DFT results

Task: estimate the r²SCAN result for NbRb3SeTe3 in R3m, #160 (+2.4% (0001) biaxial strain, out-of-plane dimension fixed) (remark: without LO-TO splitting).
Answer: highest-frequency Γ mode without LO–TO splitting 316 1/cm

Task: estimate the PBEsol+SOC result for Sn2CoI6 in C2/m, #12.
Answer: calculated VBM–CBM gap 0.00 eV

Task: estimate the SevenNet-l3i5 (machine-learned potential) result for W2YSi2C in P4/mmm, #123.
Answer: polycrystalline shear modulus in the Voigt-Reuss-Hill approximation 61.84 GPa, Young's modulus (Voigt–Reuss–Hill average) 165.7 GPa, C11 340.9 GPa, C12 113.8 GPa, C13 118.8 GPa and C33 206.9 GPa

Q: What does LDA give for YGaOSe2 in P4/nmm?
A: The me* is 0.61 m₀.

In the lab, Mg2Si (Fm-3m) at ambient pressure shows a highest zone-centre phonon of 266.9 cm⁻¹ (300 K, infrared-active TO mode).
Task: estimate the LDA result for cubic magnesium silicide (at p = 3 GPa) (remark: without LO-TO splitting).
Answer: highest-frequency Γ mode without LO–TO splitting 312 1/cm

Q: What does r²SCAN give for Zn2Ta in I4/mmm, #139?
A: The bulk resistivity × MFP, basal plane is 10.46 10⁻¹⁶ Ω m² and the bulk resistivity × MFP, c direction is 29.99 10⁻¹⁶ Ω m².

As measured, unstrained TiSe2 (1T, normal (undistorted) phase, P-3m1) has a band gap of 0.08 eV (single crystal, ARPES).
Task: estimate the r²SCAN result for 1T-titanium diselenide (+1.2% strain applied along the [1-100] axis).
Answer: calculated VBM–CBM gap 0.00 eV

Q: What does GGA-PBEsol give for CuBiSeO in P4/nmm, #129 (+1.5% (001) biaxial strain, out-of-plane dimension fixed)?
A: The E_strained − E_unstrained is 5.120 meV atom⁻¹ and the average in-plane stress (tensile positive) is 3.119 GPa.

Q: What does GGA-PBEsol give for AgCl3 in R-3m, #166 (remark: without LO-TO splitting)?
A: The highest-frequency Γ mode without LO–TO splitting is 278 1/cm.

Task: estimate the SCAN+rVV10 result for CaSrNCl in R-3m, #166 (remark: doubtful).
Answer: harmonic mean of the directional hole effective masses 2.601 m₀

Task: estimate the r²SCAN result for Cd4SnSeTe4 in R3m, #160.
Answer: V/N 35.7 Å³/atom

Q: What does PET-OMAD-S (machine-learned potential) give for SnHgCu2S2Te2 in C2, #5?
A: The Debye temperature from elastic constants is 203.3 K.

Q: What does PBEsol+D3(BJ) give for InSbSe2 in P4/mmm?
A: The V/N is 24.3 Å³/atom.

Q: What does PET-MAD-S 1.6+D3(BJ) (machine-learned potential) give for HgBe4S5 in I-4m2?
A: The bulk elastic modulus is 90 GPa.

Q: What does PET-MAD-S 1.6 (machine-learned potential) give for Zr3MgC in Pm-3m, #221?
A: The polycrystalline shear modulus in the Voigt-Reuss-Hill approximation is 77.66 GPa, the Young's modulus (Voigt–Reuss–Hill average) is 191.0 GPa, the C11 is 237.8 GPa, the C12 is 57.80 GPa, the C44 is 70.39 GPa and the νH is 0.230.

Task: estimate the GGA-PBEsol result for Fe4Co2Al3Si3 in Imm2.
Answer: V/N 10.6 Å³/atom